Simulation summary

compound	symmetry	method	average volume per atom [Å3/atom]	expt.
lanthanum iridium tantalum oxide (La2IrTa3O12)	P2_1, no. 4	r²SCANh	12.9	-
ordered Sn0.5Si0.5F3	R-3m, no. 166	r²SCAN+rVV10	11.6	-
zinc beryllium selenide (ZnBeSe2)	P3m1, no. 156	DFT-r2SCAN	20.0	-
TaWC	P4/nmm	DFT-r2SCAN	12.8	-
Hf2Ta2C3N	P4/mmm, no. 123	DFT-r2SCAN	11.5	-
K2SnCl4·H2O	Pnma, no. 62	r²SCAN+rVV10	21.9	volume 22.12 Å³/atom (100 K, diffraction)
CsTa8Si2Te8	P4/m	r²SCAN+rVV10	27.0	-
Ti3W2C4N	Pmma, no. 51	DFT-r2SCAN	10.0	-
barium palladium silicide (BaPd2Si2)	P4/mmm, no. 123	DFT-r2SCAN	20.1	-
stage-1 cesium graphite	-	r²SCAN+rVV10	13.9	-
GeAs2O7	P-1, no. 2	DFT-r2SCAN	13.0	-
BaSr2(O2)3	C2/m, no. 12	DFT-r2SCAN	14.8	-